Calculated properties

| formula | space group | case | theory | volume per atom [Å³ per atom] | observed |
|---|---|---|---|---|---|
| MgScTe2I | P2/m, monoclinic | - | PET-OMAD-S (machine-learned potential) | 28.8 | - |
| WO3 | P-421m, tetragonal | +1% uniaxial strain parallel to [110] | MACE-MPA-0 (machine-learned potential) | 14.5 | unstrained WO3 (P21/c): volume = 13.24 Å³/atom (diffraction) |
| ordered CdTe0.5Se0.5 | Cm, monoclinic | -1.5% uniaxial strain parallel to [010] | DFT-r2SCAN | 31.9 | - |
| AgAl | R-3m, rhombohedral | - | AM05 | 16.2 | - |
| ordered VSnS3.5Se0.5 | Cm, monoclinic | without spin polarization | vdW-DF-cx | 21.8 | - |
| Li5Sn7 | I4mm | - | vdW-DF | 24.8 | - |
| SnOSe | P213, cubic | - | DFT-r2SCAN | 17.2 | - |
| LaYO3 | P-3m1, trigonal | - | DFT-PBE | 15.2 | - |